DFT results

Compound, Space group, Case, measured, Method, Remark, Result
4H-stannic sulfide, "P6_3mc, hexagonal", -, "band gap 2.22 eV (4-layer polytype, optical absorption)", DD-RSH-CAM, -, calculated largest Eg near the Fermi energy 2.498 eV; calculated E_LUMO − E_HOMO 2.498 eV
BaHSI, "P6_3mc, hexagonal", "lanthanum incorporated on the barium sublattice, 1 in 8", -, HSE06, -, calculated largest Eg near the Fermi energy 4.579 eV; calculated E_LUMO − E_HOMO 0.000 eV
LaRuIrB2, I-4m2, "(100) surface, 3.9 Å film", -, HSE06, -, E_vac − EF 4.60 eV
Pd6AuCu2Sn3, Pmmm, "neutral Cu-on-Sn antisite (next to 2 Au, 2 Cu and 8 Pd), 24-atom cell", -, r2SCAN, -, density of states N(E) averaged over approximately EF ± 0.4 eV 0.329 states/eV per atom
YScN2 (110), "I4_1/amd, tetragonal", 6.6 Å film, -, HSE06, -, γ_surf 2.19 J/m²
bismuth orthoniobate (101), "I4_1/a, tetragonal", 9.6 Å film, -, PBEsol, -, VBM depth below vacuum 6.00 eV
LaAu2GaSi, P4/nmm, -, -, r2SCAN, -, heat of formation -0.76 eV per atom
WCr, "Pm-3m, cubic", -, -, PET-OMat-S (machine-learned potential), -, heat of formation 0.03 eV per atom
Cu2GeO3 (010), "Cc, monoclinic", 10.6 Å film, -, r2SCAN+D3(BJ), -, electron affinity χ 5.58 eV
Gd2Co2BC3, P1, -, -, PBEsol, -, heat of formation -0.40 eV per atom
Cs2NaMnH6, "P-3m1, trigonal", -, -, r2SCAN+rVV10, -, electron band mass 1.50 m_e
MoNi5, "F-43m, cubic", -, -, r2SCAN, -, density of states N(E) averaged over approximately EF ± 0.4 eV 0.943 states/eV per atom
Pd4Au3In2, C2/m, -, -, PBEsol, -, Debye temperature from elastic wave velocities 220.1 K
Nb5Al, Cmmm, -, -, PBEsol, -, lowest optical phonon frequency at Γ (imaginary shown as negative) 105.4 cm^-1
Ba4ZnO, "Cmcm, orthorhombic", -, -, r2SCAN, -, mean atomic volume 44.8 Å³/atom
SrTcO3 (110), "C2/m, monoclinic", 10.4 Å film, -, HSE06, -, VBM depth below vacuum 4.31 eV
Mg2Zn5S7, "R3m, rhombohedral", "neutral magnesium monovacancy (site 2 of 2), 42-atom cell", -, r2SCAN+D4, "doubtful: the moment doesn't fit the electron count, so bands are partly filled on this k-mesh", net spin magnetisation per cell 1.826 μB; largest local magnetic moment (spin contribution) 0.355 μB
ScZrGa4 (010), "Imm2, orthorhombic", 6.6 Å film, -, HSE12, -, E_vac − EF 4.32 eV
PbSn3Se4, "Pm, monoclinic", -, -, r2SCAN+rVV10, -, mean atomic volume 27.2 Å³/atom
scheelite lanthanum orthoniobate (101), -, 4.9 Å film, "bulk LaNbO4 (monoclinic fergusonite, C2/c): band gap 4.35 eV (powder, UV-vis diffuse reflectance)", PBEsol, -, calculated E_gap 4.35 eV
In3AsSSe2, "Pmn2_1, orthorhombic", -, -, r2SCAN, -, a-axis lattice constant 4.144 Å; cell parameter along the b axis 16.66 Å; unit-cell edge length c 5.939 Å
BiSbOS2, "Cmc2_1, orthorhombic", -, -, PBEsol, -, electron band mass 0.61 m_e
CsSn2Br5, "Fmmm, orthorhombic", "neutral tin monovacancy, 32-atom cell", -, HSE06, -, calculated E_LUMO − E_HOMO 1.763 eV
CoAg3Cu2, P3m1, -, -, PBEsol+DMFT, -, largest long-lived d-shell local moment in the paramagnetic state 1.570 μB; highest instantaneous on-site magnetic moment of the d electrons 1.847 μB; quasiparticle mass enhancement factor m*/mb 5.220
Sc2CoSnO6, "R3, rhombohedral", "neutral scandium antisite on the cobalt site, 40-atom cell", -, PBEsol, -, calculated E_LUMO − E_HOMO 0.000 eV
Si2CGe, "Cm, monoclinic", -, -, BEEF-vdW, -, density of states N(E) averaged over approximately EF ± 0.4 eV 0.160 states/eV per atom
1T-SiTe2, P-3m1, "Ti substituting for Si, 1 in 9", -, rev-vdW-DF2, -, substitution energy E_sub -1.75 eV
BiRhBr6, C2, "sheet, 2 layers", -, HISS, -, electron band mass 4.35 m_e
MgLa2Al, Fm-3m, -, -, HSE12s, -, calculated E_gap 0.00 eV
Cu8In3Sn, "P3m1, trigonal", -, -, SOGGA, -, density of states N(E) averaged over approximately EF ± 0.4 eV 0.271 states/eV per atom
MoSi7C8, "P3m1, trigonal", -, -, BEEF-vdW, -, heat of formation -0.15 eV per atom
LaZnAsN (11-20), "P6_3mc, hexagonal", 8.0 Å film, -, PBEsol, -, γ_surf 0.79 J/m²